Simulation summary

In3AlSb3As (Pm)
functional: GGA-PBE
volume: 32.9 Å³ per atom

Ge5SSe2Te2 (Cm), -1.5% biaxial strain in the (001) plane
functional: DFT-LDA
volume: 22.4 Å³ per atom

AlGaIn2O6 (P-6m2), ε_biax = +3.6% in the (0001) plane
functional: MACE-MPA-0 (machine-learned potential)
volume: 12.1 Å³ per atom

NbFePb2O6 (P4/mmm), biaxially strained by +1.5% in the (100) plane, cell otherwise fixed
functional: GGA-PBEsol
net magnetic moment: 0.37 μB per atom

GeSiAs2O (Cc), ε_biax = -3.6% in the (100) plane
functional: GGA-PBEsol
hole mass (harmonic mean over directions): 0.402 m_e
energy relative to the unstrained cell: 9.241 meV/atom
mean in-plane stress, positive in tension: -2.106 GPa

Ag3W4 (Fmm2)
functional: r2SCAN+D3(BJ)-ATM+SOC
density of states within about 0.2 eV of the Fermi level: 0.525 states/eV per atom

Al2PAs (R3m), ε_biax = -1% in the (0001) plane
functional: DFT-LDA
calculated band gap: 1.17 eV

MoAsBr (R3m), at 2 GPa
functional: DFT-LDA
calculated smallest direct gap: 0.783 eV

In4N3As (Pmm2)
functional: GGA-PBE
remark: doubtful: the k-mesh, or the interpolation on it, may be too coarse
density of states within about 0.2 eV of the Fermi level: 0.110 states/eV per atom

ZnMnSe2 (C2/m), ε_biax = -2% in the (001) plane
functional: PET-OMat-S (machine-learned potential)
volume: 19.4 Å³ per atom

Al6Cu3IrRu4 (Amm2), ε_biax = +0.5% in the (001) plane
functional: GGA-PBEsol
density of states within about 0.4 eV of the Fermi level: 0.505 states/eV per atom
energy relative to the unstrained cell: 0.749 meV/atom
mean in-plane stress, positive in tension: 1.828 GPa

Ta (Im-3m)
functional: revPBE
bulk modulus: 197 GPa
lab value: bulk modulus = 194 GPa (bcc, ultrasonic measurement)

V3NbS4Se4 (P3m1)
functional: DFT-LDA
calculated band gap: 0.00 eV

SnMn3Rb2O9 (P63/m)
functional: r²SCAN
largest spin moment on one atom: 2.900 μB

Bi3Sb3Se4S2 (P3m1)
functional: r2SCAN+D3(BJ)
volume: 28.0 Å³ per atom

ZnMg3O4 (R-3m), -0.5% uniaxial strain parallel to [11-20]
functional: MACE-MPA-0 (machine-learned potential)
energy relative to the unstrained cell: 0.191 meV/atom
uniaxial stress, positive in tension: -1.267 GPa